Simulation summary

| Crystal | Symmetry | System | Method | Remark | Result | observed |
|---|---|---|---|---|---|---|
| TaW3 | Pmm2, no. 25 | - | hybrid DFT (HSE06) | without LO-TO splitting | highest optical phonon frequency at Γ 242 1/cm | - |
| AlF6Fr2Na | Fm-3m, no. 225 | - | mTASK | - | m_h* (harmonic average over directions) 4.170 m_e | - |
| B6Mo2Y | P6/mmm, no. 191 | - | MACE-MPA-0 (machine-learned potential) | - | modulus of rigidity (Hill average) 165.3 GPa; isotropic Young's modulus in the Voigt–Reuss–Hill (VRH) scheme 400.4 GPa; elastic stiffness c11 494.7 GPa; elastic stiffness c12 78.51 GPa; elastic stiffness c13 153.0 GPa; elastic stiffness c33 335.3 GPa | - |
| Cu2HgIn2S2Se3 | Cm, no. 8 | - | DFT (r2SCAN) | - | crystal density 5.927 g/cm³; mean nearest-neighbor separation 2.406 Å; length of lattice vector a 21.26 Å; cell length b 4.075 Å; c 5.757 Å; cell angle beta (conventional cell) 105.3 ° | - |
| NbOClBr2 | C2 | - | rVV10 | - | CBM effective mass 3.99 m_e | - |
| CoAuAg2 | R3m | - | DFT (PBEsol) | - | calculated band gap E_g 0.00 eV | - |
| AsO6SnTa | P312, no. 149 | - | HISS | - | lowest zone-center optical phonon frequency (negative if imaginary) -234.6 1/cm | - |
| IN3Rb2 | P4/mbm, no. 127 | - | hybrid DFT (HSE06) | - | calculated direct band gap 5.209 eV | - |
| HfMoSe2Te2 | P-3m1, no. 164 | - | hybrid DFT (HSE06) | - | calculated band gap E_g 0.00 eV | - |
| Co4Ge3SiV4 | P-43m, no. 215 | - | DFT (r2SCAN) | - | formation energy per atom -0.42 eV/atom | - |
| Cu2S4SiZn | Pmn2_1, no. 31 | +2.25% uniaxial strain along [001] | DFT (PBEsol) | - | volume 17.7 Å^3/atom | unstrained Cu2S4SiZn (Pmn21): volume 18.26 Å³/atom (296 K, diffraction) |
| GeSi6C | R3m | - | r2SCAN+SOC | - | calculated band gap E_g 0.00 eV | - |
| RhW3 | Pm-3m, no. 221 | - | hybrid DFT (HSE06) | - | D(E) averaged from about 0.2 eV below to about 0.2 eV above E_F 0.803 states/eV per atom; mean carrier speed at the Fermi energy 6.578 10⁵ m/s | - |
| V3Si | P4/mmm | - | r2SCAN+SOC | - | D(E) averaged from about 0.2 eV below to about 0.2 eV above E_F 0.858 states/eV per atom; mean carrier speed at the Fermi energy 2.464 10⁵ m/s | - |
| BrCl3I8 | P1, no. 1 | -1.5% biaxial strain in the (100) plane | mTASK | - | calculated direct band gap 2.155 eV | - |
| AlGa3P3Sb | Amm2, no. 38 | - | GFN1-xTB (tight binding) | - | B_0 68 GPa | - |
| Co2RuSn | Fm-3m, no. 225 | - | hybrid DFT (HSE06) | doubtful: the cell is unstable against strain in DFT | modulus of rigidity (Hill average) 71.11 GPa; isotropic Young's modulus in the Voigt–Reuss–Hill (VRH) scheme 183.8 GPa; elastic stiffness c11 201.1 GPa; elastic stiffness c12 120.5 GPa; elastic stiffness c44 104.0 GPa; Poisson's ratio (Voigt–Reuss–Hill average) 0.292 | - |
| Br4I2K2Te | I4/m, no. 87 | +3% biaxial strain in the (001) plane | DFT (PBEsol) | - | lowest zone-center optical phonon frequency (negative if imaginary) 11.92 1/cm; relative permittivity ε_r (electronic contribution, averaged over directions) 4.504; n_∞ (orientational average) 2.122; birefringence (n_e − n_o) 0.204 | - |
| Cd3MgS2Te2 | Amm2, no. 38 | - | hybrid DFT (HSE06) | - | volume 29.5 Å^3/atom | - |
| ordered InTe0.5S0.5 | Pmn2_1, no. 31 | - | DFT-LDA | - | CBM effective mass 0.16 m_e | - |
| ordered ScAl0.5In0.5 | Fm-3m, no. 225 | - | r2SCAN+SOC | - | formation energy per atom -0.49 eV/atom | - |
| CoPS | Pmn2_1, no. 31 | -2% uniaxial strain along [100] | PET-OMat-S (machine-learned potential) | - | lowest zone-center optical phonon frequency (negative if imaginary) 192.3 1/cm | - |
| InKSe4TaTl | I222, no. 23 | - | N12 | - | volume 31.1 Å^3/atom | - |
| O2Sc | C2/m, no. 12 | +1.5% uniaxial strain along [100] | BLYP | - | lowest zone-center optical phonon frequency (negative if imaginary) 184.6 1/cm | - |